Calculated properties

| Crystal | Space group | Case | measured | Method | Remark | Result |
|---|---|---|---|---|---|---|
| Na$_{2}$SnP$_{2}$ | Pnma, orthorhombic | - | - | r²SCAN+rVV10 | - | magnetization M 0.00 Bohr magnetons per atom |
| Nd$_{2}$PO$_{2}$Cl | P2$_{1}$/m, monoclinic | - | - | DFT-r2SCAN | - | atomic volume 19.2 Å^3/atom |
| Zr$_{2}$Cu$_{3}$Al$_{10}$ | P4/mmm, tetragonal | - | - | DFT-r2SCAN | - | formation energy -0.32 eV atom⁻¹ |
| KRaAs | F$\bar{4}$3m, cubic | (110) facet | - | r²SCAN+rVV10 | - | valence band maximum below the vacuum level 2.81 eV |
| InOBr | Pmmn | - | - | r²SCAN+rVV10 | - | D$_{calc}$ 5.49 g/cm³; decomposition energy (negative if stable) -2 meV atom⁻¹; cohesive energy per atom 3.84 eV atom⁻¹ |
| LiAl3Ti2O9 | C2/m | - | - | DFT-r2SCAN | - | atomic volume 10.3 Å^3/atom |
| ThAg$_{2}$ | P6/mmm, hexagonal | - | volume = 22.65 Å³/atom (diffraction) | DFT-PBE | - | atomic volume 23.2 Å^3/atom |
| Sc3Si5 | P-62m | - | - | DFT-r2SCAN | - | atomic volume 16.7 Å^3/atom |
| TaRhSb | Pnma, orthorhombic | - | - | DFT-PBEsol | - | magnetization M 0.00 Bohr magnetons per atom |
| Os(0001) surface under +2% strain at 270 °C and 10000 Pa | - | - | - | PBE | counted from water less hydrogen | ΔE_O -0.21 eV |
| Os$_{3}$Au/Os(0001) at 400 °C and 10000 Pa | - | - | - | PBE | counted from water less hydrogen | ΔE_O -0.34 eV |
| Li$_{8}$HgCd$_{3}$Cl$_{16}$ | P2/m, monoclinic | (011) facet | - | band alignment in G0W0 (on r²SCAN's bands) | - | quasiparticle ionisation energy (IE) from G_0W_0 8.62 eV; electron affinity χ of the lowest-energy surface from G_0W_0 3.19 eV |